DFT results

Sc2InN3 (space group I4/mmm) was studied in PBEsol, where its formation energy equals -1.30 eV/atom.
Within LDA, rock-salt NaCl (space group Fm-3m) (at 6 GPa) is found to have a volume of 17.9 Å³/atom. In experiments on NaCl (Fm-3m) at ambient pressure, the volume is 22.42 Å³/atom (295 K, diffraction).
Within PBEsol, sphalerite ZnTe (remark: without LO-TO splitting) is found to have a highest zone-center phonon of 182 cm-1. Experimentally, it has a highest zone-centre phonon of 177 cm⁻¹ (zinc blende, single crystal, 300 K, off-resonance Raman).
alpha-GeTe (space group R3m) was studied in B3LYP, where its calculated band gap equals 1.13 eV. Measurements on GeTe (R3m) find an optical gap of 0.5 eV.